Simulation summary

We ran DFT-PBEsol on AuCrS₂ in P2/c, No. 13 (remark: not the ground state) and found that its elastic Debye temperature is 275.0 K.
When BaPdRhGe₂ in F222, No. 22 is calculated with DFT (r2SCAN), the density of states within about 0.4 eV of the Fermi level is 0.519 states/eV per atom.
As measured, unstrained RuO2 (P42/mnm) has a volume of 10.46 Å³/atom (diffraction). We ran optB88-vdW on RuO2 in P42/mnm (-1% biaxial strain in the (001) plane) and found that its volume is 11 Å³/atom.
When C₄OS₅ in Pc, No. 7 (P = 2 GPa) is calculated with r2SCAN+D3(BJ), the calculated band gap is 1.6 eV.
We ran MVS on Sc₅Pt₄Sn in P4/mmm, No. 123 (+0.8% axial strain in the [100] direction) and found that its density of states within about 0.2 eV of the Fermi level is 0.592 states/eV per atom.
Experimentally, CO2 (Pa-3) at ambient pressure has a Poisson's ratio of 0.26 (80 K). When CO2 in P42/mnm (at 4 GPa) is calculated with DFT (LDA), the elastic constant C33 is 58.58 GPa, the elastic constant C44 is 24.13 GPa and the Poisson's ratio (Hill average) is 0.335.
We ran GFN1-xTB (tight binding) on VPd₇ in I4/mmm, No. 139 and found that its volume is 15 Å³/atom.
When Ga₄SnSb₂Te in Fmm2, No. 42 (ordered Fmm2 structure) is calculated with DFT-PBEsol, the volume is 29 Å³/atom.
When Mo3S4Te2 in P3m1 is calculated with rev-vdW-DF2, the volume is 21 Å³/atom.
We ran r2SCAN+rVV10 on Al4Ge4Te3S in Pm and found that its hole mass (harmonic mean over directions) is 0.415 m_e.
When Hf₃Ni in I4/mmm, No. 139 is calculated with DFT-PBEsol, the density of states within about 0.2 eV of the Fermi level is 1.150 states/eV per atom.
When MgSnBi₂ in I4̄2d, No. 122 (P = 3 GPa) is calculated with PET-OMAD-S (machine-learned potential), the volume is 34 Å³/atom.